Simulation summary

compound & space group & method & result & lab value \\
\hline
Cu2Al2SeS3 & C2 & Boltzmann equation in the hybrid HSE06 & coherence fraction κC/κL at 300 K (HSE06, BTE) 2.10 %; max-to-min anisotropy ratio of the phonon thermal conductivity at 300 K from HSE06 BTE calculations 1.11; smallest principal value of the HSE06 BTE lattice thermal conductivity tensor at 300 K 5.24 W/(m K); mean fractional phonon linewidth ⟨Γ/ω⟩ at T = 300 K from HSE06 2.6 %; orientation-averaged phonon thermal conductivity at 300 K calculated with the HSE06 hybrid functional 5.55 W/(m K) & - \\
TbAgO2 & R-3m & Boltzmann equation in the hybrid HSE06 & coherence fraction κC/κL at 300 K (HSE06, BTE) 0.55 %; max-to-min anisotropy ratio of the phonon thermal conductivity at 300 K from HSE06 BTE calculations 1.46; smallest principal value of the HSE06 BTE lattice thermal conductivity tensor at 300 K 15.10 W/(m K); average phonon linewidth as a percentage of frequency at 300 K from a BTE calculation at the HSE06 level 1.32 %; orientation-averaged phonon thermal conductivity at 300 K calculated with the HSE06 hybrid functional 17.4 W/(m K) & - \\
Li2CdSnS4 & I-4 & Boltzmann equation in the hybrid HSE06 & coherence fraction κC/κL at 300 K (HSE06, BTE) 1.47 %; max-to-min anisotropy ratio of the phonon thermal conductivity at 300 K from HSE06 BTE calculations 1.27; smallest principal value of the HSE06 BTE lattice thermal conductivity tensor at 300 K 5.35 W/(m K); average phonon linewidth as a percentage of frequency at 300 K from a BTE calculation at the HSE06 level 1.41 %; orientation-averaged phonon thermal conductivity at 300 K calculated with the HSE06 hybrid functional 5.8 W/(m K) & - \\
wurtzite-kesterite CZSiS & - & Boltzmann equation in the hybrid HSE06 & coherence fraction κC/κL at 300 K (HSE06, BTE) 3.20 %; max-to-min anisotropy ratio of the phonon thermal conductivity at 300 K from HSE06 BTE calculations 1.11; smallest principal value of the HSE06 BTE lattice thermal conductivity tensor at 300 K 4.71 W/(m K); average phonon linewidth as a percentage of frequency at 300 K from a BTE calculation at the HSE06 level 3.28 %; orientation-averaged phonon thermal conductivity at 300 K calculated with the HSE06 hybrid functional 4.9 W/(m K) & - \\
MnCrF5 & C2/c & Boltzmann equation in the hybrid HSE06 & coherence fraction κC/κL at 300 K (HSE06, BTE) 28.51 %; average phonon linewidth as a percentage of frequency at 300 K from a BTE calculation at the HSE06 level 6.78 % & - \\
orthorhombic bismuth metasilicate & Cmc2_1 & Boltzmann equation in the hybrid HSE06 & coherence fraction κC/κL at 300 K (HSE06, BTE) 24.88 %; max-to-min anisotropy ratio of the phonon thermal conductivity at 300 K from HSE06 BTE calculations 3.00; smallest principal value of the HSE06 BTE lattice thermal conductivity tensor at 300 K 1.03 W/(m K); average phonon linewidth as a percentage of frequency at 300 K from a BTE calculation at the HSE06 level 4.49 %; orientation-averaged phonon thermal conductivity at 300 K calculated with the HSE06 hybrid functional 1.88 W/(m K) & - \\
CdGa4Sb4Se & R3m & Boltzmann equation in the hybrid HSE06 & coherence fraction κC/κL at 300 K (HSE06, BTE) 0.75 %; max-to-min anisotropy ratio of the phonon thermal conductivity at 300 K from HSE06 BTE calculations 1.61; lowest principal lattice thermal conductivity κ_lat at T = 300 K with the HSE06 hybrid functional 8.12 W/(m K); average phonon linewidth as a percentage of frequency at 300 K from a BTE calculation at the HSE06 level 0.80 %; average κL at 300 K (HSE06, BTE) 11.43 W/(m K) & - \\
TiSn3O8 & Immm & Boltzmann equation in the hybrid HSE06 & coherence fraction κC/κL at 300 K (HSE06, BTE) 2.00 %; max-to-min anisotropy ratio of the phonon thermal conductivity at 300 K from HSE06 BTE calculations 1.50; smallest principal value of the HSE06 BTE lattice thermal conductivity tensor at 300 K 17.27 W/(m K); average phonon linewidth as a percentage of frequency at 300 K from a BTE calculation at the HSE06 level 1.40 %; orientation-averaged phonon thermal conductivity at 300 K calculated with the HSE06 hybrid functional 20.95 W/(m K) & - \\
TmCuTe2 & R-3m & Boltzmann equation in the hybrid HSE06 & coherence fraction κC/κL at 300 K (HSE06, BTE) 3.00 %; max-to-min anisotropy ratio of the phonon thermal conductivity at 300 K from HSE06 BTE calculations 1.14; smallest principal value of the HSE06 BTE lattice thermal conductivity tensor at 300 K 2.40 W/(m K); average phonon linewidth as a percentage of frequency at 300 K from a BTE calculation at the HSE06 level 4.20 %; average κL at 300 K (HSE06, BTE) 2.51 W/(m K); average lattice thermal conductivity at 300 K for a grain size of 20 nm (HSE06) 1.04 W/(m K) & - \\
calcite-type scandium orthoborate & R-3c & Boltzmann equation in the hybrid HSE06 & coherence fraction κC/κL at 300 K (HSE06, BTE) 2.00 %; max-to-min anisotropy ratio of the phonon thermal conductivity at 300 K from HSE06 BTE calculations 1.06; smallest principal value of the HSE06 BTE lattice thermal conductivity tensor at 300 K 17.70 W/(m K); average phonon linewidth as a percentage of frequency at 300 K from a BTE calculation at the HSE06 level 1.10 %; orientation-averaged phonon thermal conductivity at 300 K calculated with the HSE06 hybrid functional 18.42 W/(m K) & thermal conductivity = 23 W/(m K) (along c, 300 K, absolute steady-state longitudinal heat flow) \\
TlBa2FeO5 & Cmc2_1 & Boltzmann equation in the hybrid HSE06 & coherence fraction κC/κL at 300 K (HSE06, BTE) 22.89 %; average phonon linewidth as a percentage of frequency at 300 K from a BTE calculation at the HSE06 level 5.47 % & - \\
SrZn7O8 & P3m1 & Boltzmann equation in the hybrid HSE06 & coherence fraction κC/κL at 300 K (HSE06, BTE) 4.00 %; max-to-min anisotropy ratio of the phonon thermal conductivity at 300 K from HSE06 BTE calculations 1.01; smallest principal value of the HSE06 BTE lattice thermal conductivity tensor at 300 K 9.66 W/(m K); average phonon linewidth as a percentage of frequency at 300 K from a BTE calculation at the HSE06 level 1.60 %; orientation-averaged phonon thermal conductivity at 300 K calculated with the HSE06 hybrid functional 9.7 W/(m K) & - \\
CsPt2Se3 & R-3m & Boltzmann equation in the hybrid HSE06 & coherence fraction κC/κL at 300 K (HSE06, BTE) 5.94 %; max-to-min anisotropy ratio of the phonon thermal conductivity at 300 K from HSE06 BTE calculations 8.62; smallest principal value of the HSE06 BTE lattice thermal conductivity tensor at 300 K 0.32 W/(m K); average phonon linewidth as a percentage of frequency at 300 K from a BTE calculation at the HSE06 level 1.22 %; orientation-averaged phonon thermal conductivity at 300 K calculated with the HSE06 hybrid functional 1.94 W/(m K) & - \\
LiMgBN2 & I-4m2 & Boltzmann equation in the hybrid HSE06 & coherence fraction κC/κL at 300 K (HSE06, BTE) 0.52 %; max-to-min anisotropy ratio of the phonon thermal conductivity at 300 K from HSE06 BTE calculations 1.21; smallest principal value of the HSE06 BTE lattice thermal conductivity tensor at 300 K 28.78 W/(m K); average phonon linewidth as a percentage of frequency at 300 K from a BTE calculation at the HSE06 level 1.00 %; orientation-averaged phonon thermal conductivity at 300 K calculated with the HSE06 hybrid functional 32.9 W/(m K) & - \\
HgZnO2 & R-3m & Boltzmann equation in the hybrid HSE06 & coherence fraction κC/κL at 300 K (HSE06, BTE) 3.15 %; max-to-min anisotropy ratio of the phonon thermal conductivity at 300 K from HSE06 BTE calculations 2.12; smallest principal value of the HSE06 BTE lattice thermal conductivity tensor at 300 K 5.06 W/(m K); average phonon linewidth as a percentage of frequency at 300 K from a BTE calculation at the HSE06 level 4.70 %; orientation-averaged phonon thermal conductivity at 300 K calculated with the HSE06 hybrid functional 6.95 W/(m K) & - \\
AgZn2GaS4 & I-42m & Boltzmann equation in the hybrid HSE06 & coherence fraction κC/κL at 300 K (HSE06, BTE) 1.84 %; max-to-min anisotropy ratio of the phonon thermal conductivity at 300 K from HSE06 BTE calculations 1.09; smallest principal value of the HSE06 BTE lattice thermal conductivity tensor at 300 K 5.45 W/(m K); average phonon linewidth as a percentage of frequency at 300 K from a BTE calculation at the HSE06 level 1.74 %; orientation-averaged phonon thermal conductivity at 300 K calculated with the HSE06 hybrid functional 5.77 W/(m K) & - \\
Y2O2Se & P-3m1 & Boltzmann equation in the hybrid HSE06 & coherence fraction κC/κL at 300 K (HSE06, BTE) 0.95 %; max-to-min anisotropy ratio of the phonon thermal conductivity at 300 K from HSE06 BTE calculations 1.15; smallest principal value of the HSE06 BTE lattice thermal conductivity tensor at 300 K 12.86 W/(m K); mean fractional phonon linewidth ⟨Γ/ω⟩ at T = 300 K from HSE06 1.2 %; average κL at 300 K (HSE06, BTE) 14.12 W/(m K) & - \\
K3Sr2SbO6 & C2/m & Boltzmann equation in the hybrid HSE06 & coherence fraction κC/κL at 300 K (HSE06, BTE) 8.00 %; max-to-min anisotropy ratio of the phonon thermal conductivity at 300 K from HSE06 BTE calculations 1.40; lowest principal lattice thermal conductivity κ_lat at T = 300 K with the HSE06 hybrid functional 3.23 W/(m K); average phonon linewidth as a percentage of frequency at 300 K from a BTE calculation at the HSE06 level 2.90 %; average κL at 300 K (HSE06, BTE) 3.82 W/(m K) & - \\
BaZr(BO3)2 & R-3c & Boltzmann equation in the hybrid HSE06 & coherence fraction κC/κL at 300 K (HSE06, BTE) 17.27 %; max-to-min anisotropy ratio of the phonon thermal conductivity at 300 K from HSE06 BTE calculations 1.34; smallest principal value of the HSE06 BTE lattice thermal conductivity tensor at 300 K 1.84 W/(m K); mean fractional phonon linewidth ⟨Γ/ω⟩ at T = 300 K from HSE06 3.4 %; average κL at 300 K (HSE06, BTE) 2.26 W/(m K) & - \\
sulvanite-type Cu3VTe4 & P-43m & Boltzmann equation in the hybrid HSE06 & coherence fraction κC/κL at 300 K (HSE06, BTE) 0.93 %; max-to-min anisotropy ratio of the phonon thermal conductivity at 300 K from HSE06 BTE calculations 1.00; smallest principal value of the HSE06 BTE lattice thermal conductivity tensor at 300 K 5.28 W/(m K); average phonon linewidth as a percentage of frequency at 300 K from a BTE calculation at the HSE06 level 1.04 %; orientation-averaged phonon thermal conductivity at 300 K calculated with the HSE06 hybrid functional 5.28 W/(m K) & - \\
Nd3GaO6 & Cmc2_1 & Boltzmann equation in the hybrid HSE06 & coherence fraction κC/κL at 300 K (HSE06, BTE) 9.18 %; max-to-min anisotropy ratio of the phonon thermal conductivity at 300 K from HSE06 BTE calculations 1.65; smallest principal value of the HSE06 BTE lattice thermal conductivity tensor at 300 K 3.05 W/(m K); average phonon linewidth as a percentage of frequency at 300 K from a BTE calculation at the HSE06 level 2.29 %; orientation-averaged phonon thermal conductivity at 300 K calculated with the HSE06 hybrid functional 3.94 W/(m K) & - \\
ZnInAsTe & R3m & Boltzmann equation in the hybrid HSE06 & coherence fraction κC/κL at 300 K (HSE06, BTE) 0.49 %; max-to-min anisotropy ratio of the phonon thermal conductivity at 300 K from HSE06 BTE calculations 1.22; smallest principal value of the HSE06 BTE lattice thermal conductivity tensor at 300 K 10.90 W/(m K); average phonon linewidth as a percentage of frequency at 300 K from a BTE calculation at the HSE06 level 1.46 %; orientation-averaged phonon thermal conductivity at 300 K calculated with the HSE06 hybrid functional 12.49 W/(m K) & - \\
zinc-blende GeSi & F-43m & Boltzmann equation in the hybrid HSE06 & coherence fraction κC/κL at 300 K (HSE06, BTE) 0.23 %; max-to-min anisotropy ratio of the phonon thermal conductivity at 300 K from HSE06 BTE calculations 1.00; smallest principal value of the HSE06 BTE lattice thermal conductivity tensor at 300 K 136.17 W/(m K); average phonon linewidth as a percentage of frequency at 300 K from a BTE calculation at the HSE06 level 0.15 %; orientation-averaged phonon thermal conductivity at 300 K calculated with the HSE06 hybrid functional 136.2 W/(m K) & - \\
MgV4O10 & P-1 & Boltzmann equation in the hybrid HSE06 & coherence fraction κC/κL at 300 K (HSE06, BTE) 7.16 %; mean fractional phonon linewidth ⟨Γ/ω⟩ at T = 300 K from HSE06 2.4 % & - \\
Ca2Mn3O8 & C2/m & Boltzmann equation in the hybrid HSE06 & coherence fraction κC/κL at 300 K (HSE06, BTE) 1.81 %; mean fractional phonon linewidth ⟨Γ/ω⟩ at T = 300 K from HSE06 0.8 % & - \\
delafossite copper aluminum dioxide & R-3m & Boltzmann equation in the hybrid HSE06 & coherence fraction κC/κL at 300 K (HSE06, BTE) 0.26 %; max-to-min anisotropy ratio of the phonon thermal conductivity at 300 K from HSE06 BTE calculations 1.44; smallest principal value of the HSE06 BTE lattice thermal conductivity tensor at 300 K 53.64 W/(m K); average phonon linewidth as a percentage of frequency at 300 K from a BTE calculation at the HSE06 level 0.87 %; orientation-averaged phonon thermal conductivity at 300 K calculated with the HSE06 hybrid functional 61.46 W/(m K) & thermal conductivity = 3.5 W/(m K) (delafossite, 298 K, bulk material) \\
AgGeON & Pmc2_1 & Boltzmann equation in the hybrid HSE06 & coherence fraction κC/κL at 300 K (HSE06, BTE) 1.05 %; max-to-min anisotropy ratio of the phonon thermal conductivity at 300 K from HSE06 BTE calculations 2.00; smallest principal value of the HSE06 BTE lattice thermal conductivity tensor at 300 K 10.50 W/(m K); average phonon linewidth as a percentage of frequency at 300 K from a BTE calculation at the HSE06 level 1.53 %; orientation-averaged phonon thermal conductivity at 300 K calculated with the HSE06 hybrid functional 15.2 W/(m K) & - \\
SrRh2O4 & Pnma & Boltzmann equation in the hybrid HSE06 & coherence fraction κC/κL at 300 K (HSE06, BTE) 1.27 %; max-to-min anisotropy ratio of the phonon thermal conductivity at 300 K from HSE06 BTE calculations 3.56; smallest principal value of the HSE06 BTE lattice thermal conductivity tensor at 300 K 14.10 W/(m K); average phonon linewidth as a percentage of frequency at 300 K from a BTE calculation at the HSE06 level 0.61 %; orientation-averaged phonon thermal conductivity at 300 K calculated with the HSE06 hybrid functional 26.4 W/(m K) & - \\
orthorhombic samarium monoaluminate & - & Boltzmann equation in the hybrid HSE06 & coherence fraction κC/κL at 300 K (HSE06, BTE) 7.51 %; max-to-min anisotropy ratio of the phonon thermal conductivity at 300 K from HSE06 BTE calculations 1.23; smallest principal value of the HSE06 BTE lattice thermal conductivity tensor at 300 K 8.33 W/(m K); average phonon linewidth as a percentage of frequency at 300 K from a BTE calculation at the HSE06 level 1.93 %; average κL at 300 K (HSE06, BTE) 9.06 W/(m K); average lattice thermal conductivity at 300 K for a grain size of 20 nm (HSE06) 3.77 W/(m K) & - \\
MgZn3O4 & P3m1 & Boltzmann equation in the hybrid HSE06 & coherence fraction κC/κL at 300 K (HSE06, BTE) 0.44 %; max-to-min anisotropy ratio of the phonon thermal conductivity at 300 K from HSE06 BTE calculations 1.49; smallest principal value of the HSE06 BTE lattice thermal conductivity tensor at 300 K 29.90 W/(m K); average phonon linewidth as a percentage of frequency at 300 K from a BTE calculation at the HSE06 level 0.84 %; orientation-averaged phonon thermal conductivity at 300 K calculated with the HSE06 hybrid functional 39.7 W/(m K) & - \\
Sc3AgS & Pnma & Boltzmann equation in the hybrid HSE06 & coherence fraction κC/κL at 300 K (HSE06, BTE) 5.34 %; mean fractional phonon linewidth ⟨Γ/ω⟩ at T = 300 K from HSE06 1.1 % & - \\
CdAl4As4Se & R3m & Boltzmann equation in the hybrid HSE06 & coherence fraction κC/κL at 300 K (HSE06, BTE) 0.56 %; max-to-min anisotropy ratio of the phonon thermal conductivity at 300 K from HSE06 BTE calculations 3.73; smallest principal value of the HSE06 BTE lattice thermal conductivity tensor at 300 K 5.84 W/(m K); average phonon linewidth as a percentage of frequency at 300 K from a BTE calculation at the HSE06 level 0.57 %; average κL at 300 K (HSE06, BTE) 16.47 W/(m K); average lattice thermal conductivity at 300 K for a grain size of 20 nm (HSE06) 4.04 W/(m K) & - \\